DFT results

Crystal	Symmetry	Case	expt.	Method	Remark	Result
Ni₂PdSn	#194	-	-	LDA	-	atomic volume 13.8 Å³/atom
Li₃Cu	#25	-	-	PET-OMAD-S (machine-learned potential)	-	lowest optical phonon frequency at Γ (imaginary shown as negative) 26.38 cm⁻¹
BeO	#136	-	BeO (bromellite (wurtzite type), P63mc): refractive index = 1.719 (at 589 nm)	TM	-	strong-absorption onset (α = 10 μm⁻¹) 7.936 eV; 589 nm reflectivity 7.210 %; index of refraction n for 589 nm light 1.734; k at 589 nm 0.000; index of refraction n for 193 nm light 1.917; k at 193 nm 0.000
Ga₃NPAs	#44	cell parameters taken from Al₃NPAs	-	r2SCAN	-	calculated bandgap energy 0.30 eV
Ga₃AlPN₃	#6	under uniaxial strain of +1.6% in the [100] direction, other dimensions fixed	-	SevenNet-0 (machine-learned potential)	-	E(ε) − E(0) 1.991 meV per atom; tension-positive uniaxial stress 2.949 GPa
wurtzite LiCl	-	-	LiCl (Fm-3m): band gap = 9.4 eV	HSE06	-	calculated lowest direct bandgap 7.347 eV
Na6Al2As3P	Cm	-	-	PET-OMAD-S+D3(BJ) (machine-learned potential)	doubtful: it relaxed to a cell whose proportions differ from the given one's by over 8%	incompressibility 28 GPa
ScSn	#63	-	-	PET-OMAD-S (machine-learned potential)	-	lowest optical phonon frequency at Γ (imaginary shown as negative) 72.90 cm⁻¹
Sc₂TiAl	#225	-	-	r2SCAN	doubtful	arithmetic mean of the Voigt and Reuss shear moduli 40.03 GPa; Young's modulus (Voigt–Reuss–Hill average) 101.3 GPa; C11 96.76 GPa; C12 59.33 GPa; C44 66.20 GPa; Voigt-Reuss-Hill Poisson ratio ν_VRH 0.265
Cd₄Zn₃Se₇	#160	-	-	Stillinger-Weber (force field)	-	lowest optical phonon frequency at Γ (imaginary shown as negative) 27.38 cm⁻¹
SrCaSn₂O₆	#26	-	-	SevenNet-l3i5 (machine-learned potential)	-	E_f -2.22 eV atom⁻¹
RbKBaSnI6	R3	-	-	SG4	-	hole eff. mass (directional harmonic avg.) 1.264 mₑ
NaAgF₂	#166	-	-	PET-MAD-S 1.6+D3(BJ) (machine-learned potential)	without LO-TO splitting	maximum zone-center phonon frequency (no LO-TO splitting) 477 cm⁻¹
Hg₃SnS₂Te₂	#156	at 6 GPa	-	r2SCAN	-	unit-cell edge length a 4.153 Å; c 15.31 Å; mass per unit volume 7.553 g/cm3; average nearest-neighbor distance ⟨d_NN⟩ 2.603 Å; mean distance d_avg of the 4 nearest atoms from the Hg site 2.601 Å
Ga₃PN₂	#36	cell parameters taken from Ga₃AsN₂	-	PET-MAD-S 1.6 (machine-learned potential)	without LO-TO splitting	maximum zone-center phonon frequency (no LO-TO splitting) 580 cm⁻¹
WRu2Zn	Fm-3m	at 5 GPa	-	PBEsol+DMFT	-	largest paramagnetic-state d-shell local moment at long times 0.000 μ_B; largest equal-time local magnetic moment of any d shell 1.458 μ_B; quasiparticle mass enhancement factor m*/m_b 1.065